Calculated properties

According to rSCAN, CaPbS2 [R-3m, rhombohedral] has an atomic volume of 24.8 Å^3/atom.

According to DFT (PBEsol), AlSb has an energy relative to the P1 phase of -196.5 meV per atom.

At the AM05 level, ordered Ba0.5Sr0.5O [R-3m, rhombohedral] (at the lattice parameters of BaHgO2) shows an average DOS within approximately ±0.2 eV of the Fermi level of 0.855 states/eV per atom and a mean magnitude of the group velocity on the Fermi surface of 1.573 10⁵ m/s.

According to DFT (r2SCAN), Li2PbTa2O7 [I4/mmm, tetragonal] has a CBM effective mass of 0.48 m_e.

At the rev-vdW-DF2 level, MoSeTe [P-6m2, hexagonal] ((0001) plane strained biaxially by -2%) shows an atomic volume of 22.1 Å^3/atom.

At the GFN1-xTB (tight binding) level, wurtzite GaN [P63mc] shows an atomic volume of 13.0 Å^3/atom. Measurements on it find a volume of 11.52 Å³/atom (diffraction).

At the vdW-DF-cx level, cubic perovskite BaTiO3 (applied [001]–[110] shear of +1.5%) (remark: doubtful) shows a harmonic average of the effective mass of holes over crystal directions of 1.115 m_e.

According to DFT (PBEsol), ordered Ba0.5Sr0.5TiO3 [Cm, monoclinic] (ε_biax = +4.5% in the (001) plane, all other strains zero) has an average nearest-neighbor distance of 2.036 Å, a minimum first-shell coordination distance d_min of O of 1.842 Å and a first-shell O bond distance (max.) of 2.291 Å.